DFT results

DFT-PBE run on Ag2Cu2Al (R3m), +3.6% uniaxial strain along [0001] finished: volume per atom = 15.4 A^3/atom
MACE-MPA-0 (machine-learned potential) run on KLaHf2O6 (Amm2) finished: volume per atom = 14.1 A^3/atom
PW91 run on PtCu (P-6m2) finished: volume per atom = 14.1 A^3/atom
DFT-PBEsol run on AgNO3 (R3c), +1% uniaxial strain along [0001] finished: volume per atom = 12.7 A^3/atom; vs measured: unstrained AgNO3 (Pbca): volume 12.97 Å³/atom (diffraction)
DFT-PBE run on L12 Pt3Mn finished: volume per atom = 15.1 A^3/atom; vs measured: volume 14.80 Å³/atom (diffraction)
PET-MAD-S 1.6 (machine-learned potential) run on HfMo2N3 (P-6m2), +1.2% biaxial strain in the (0001) plane finished: volume per atom = 10.8 A^3/atom
DFT-r2SCAN run on Ta2Nb3N5 (P-6m2), -1.5% biaxial strain in the (0001) plane finished: volume per atom = 10.6 A^3/atom
PET-MAD-S 1.6 (machine-learned potential) run on NbTi3O8 (C2/m), +2.4% biaxial strain in the (100) plane finished: volume per atom = 10.9 A^3/atom
DFT-PBE run on cubic BaTiO3 finished: volume per atom = 13.2 A^3/atom; vs measured: volume 12.87 Å³/atom (diffraction)
PET-OMAD-S (machine-learned potential) run on Mg4CuBi2Sb3 (Pm) finished: volume per atom = 28.7 A^3/atom
PET-OMat-S (machine-learned potential) run on Sc2FeAl3 (R-3m) finished: volume per atom = 16.9 A^3/atom
PET-MAD-S 1.6 (machine-learned potential) run on GaAl4Sb5 (Imm2) finished: volume per atom = 29.4 A^3/atom
MACE-MPA-0 (machine-learned potential) run on LaYAl2O6 (P4/mmm), at 7.5 GPa finished: volume per atom = 10.3 A^3/atom
DFT-PBE run on HfZrCuP (P2_1/m) finished: volume per atom = 16.9 A^3/atom
PBE+D3(BJ) run on Sb2Te (P4/nmm) finished: volume per atom = 27.8 A^3/atom
DFT-r2SCAN run on Li2BiNbO6 (R-3) finished: volume per atom = 11.2 A^3/atom
DFT (LDA) run on Ge2Si (Pmn21), -4.5% uniaxial strain along [001] finished: volume per atom = 20.9 A^3/atom
DFT-PBEsol run on VNbSe4 (Cmmm), +2% biaxial strain in the (001) plane finished: volume per atom = 21.7 A^3/atom
DFT (LDA) run on Pd2NiCd (Pmm2), spins alternating (001) planes finished: volume per atom = 14.1 A^3/atom
rSCAN run on InGaAl2N4 (P3m1) finished: volume per atom = 11.9 A^3/atom
DFT-PBE run on corundum-type Ti2O3 finished: volume per atom = 10.5 A^3/atom; vs measured: volume 10.53 Å³/atom (diffraction)
SevenNet-l3i5 (machine-learned potential) run on WC (Cmcm), -2.4% uniaxial strain along [100] finished: volume per atom = 11.0 A^3/atom; vs measured: unstrained WC (P-6m2): volume 10.38 Å³/atom (diffraction)
DFT-r2SCAN run on In2GaScN4 (Pm) finished: volume per atom = 14.3 A^3/atom
DFT-PBEsol run on Mg3PAs (Pmm2), -1.5% biaxial strain in the (010) plane finished: volume per atom = 22.2 A^3/atom